Simulation summary

When the (110) surface of Ag4CuAl3 (space group P2/m) (4.9 Å film) is calculated with HSEsol (remark: doubtful: it includes the strain energy of another functional's geometry), the E_surf is 0.88 J/m².

When Ga5N3Se3 (space group Pmm2) is calculated with r2SCAN meta-GGA, the cell parameter a is 3.449 angstrom, the unit-cell parameter b is 10.69 angstrom, the length of lattice vector c is 4.864 angstrom, the calculated density is 5.814 g/cm³, the nearest-neighbor distance averaged over all atoms is 2.091 angstrom and the mean interatomic distance between selenium and its 2 nearest neighbouring atoms is 2.379 angstrom.

When a free-standing 2D crystal of Mo3Ta3S5NSe6 (middle pair) is calculated with r2SCAN meta-GGA (remark: doubtful), the work function Φ is 5.91 eV.

We ran r2SCAN meta-GGA on the (100) surface of Cs2SnBr4I2 (space group I4/mmm) (15.9 Å film) and found that its electron affinity is 5.23 eV.

When rhombohedral Sc3C (space group R-3m, no. 166) is calculated with DFT-LDA, the density of electronic states g(E) within roughly 0.4 eV on either side of the Fermi level is 1.208 states/eV per atom.

We ran PET-OMat-S (machine-learned potential) on the (001) orthorhombic NiCo6Ti5 surface (space group Immm, no. 71) (11.8 Å film) and found that its E_surf is 2.08 J/m².

We ran DFT (PBEsol) on rhombohedral BiAg3Ca4 (space group R-3m, no. 166) and found that its density of electronic states g(E) within roughly 0.4 eV on either side of the Fermi level is 0.538 states/eV per atom.

When anti-CdI2-type ditantalum carbide is calculated with MACE-MPA-0 (machine-learned potential), the V/N is 13.8 A^3/atom. As measured, it has a volume of 13.77 Å³/atom (293 K, diffraction).